With GGA-PBE, we obtain for monoclinic Cr5Te8 in C2/m (remark: doubtful: it includes the strain energy of another functional's geometry) an E_f of -0.20 eV/atom.

Calculations on delafossite CuInO2 in R-3m with MACE-MPA-0 (machine-learned potential) yield an E_f of -1.28 eV/atom.

With PET-OMat-S+D3(BJ) (machine-learned potential), we obtain for AgCuI2 in P21/m an E_f of -0.33 eV/atom.

With GGA-PBEsol, we obtain for SnSi2Ge3 in Pmn21 an E_f of 0.06 eV/atom.

Calculations on Ba₂FeNbO₆ (BFN) in P4/mmm with r²SCAN (remark: not the ground state) yield an E_f of -2.86 eV/atom.

In the lab, Si3N4 (P63/m) shows a formation enthalpy of -828 kJ/mol (powder, 298.15 K, fluorine combustion calorimetry). With GGA-PBE, we obtain for β-trisilicon tetranitride (remark: doubtful: it includes the strain energy of another functional's geometry) an E_f of -1.00 eV/atom.

Calculations on Co₆Ge₂MgSi₄ in P3m1 with RPBE (remark: doubtful: it includes the strain energy of another functional's geometry) yield an E_f of -0.32 eV/atom.

Calculations on Na2CuF4 in P21/c with vdW-DF-C09 yield an E_f of -2.40 eV/atom.

With SevenNet-l3i5 (machine-learned potential), we obtain for Co₃PdSi₄TiV₃ in Pm an E_f of -0.64 eV/atom.

Calculations on MoPdS₆Ti in Cm with PBE+D3(BJ) yield an E_f of -0.82 eV/atom.

With GGA-PBEsol, we obtain for CsErS4 in P4/nbm (remark: not the ground state) an E_f of -1.26 eV/atom.

Calculations on GaSn in P6₃/mmc with GGA-PBE yield an E_f of 0.06 eV/atom.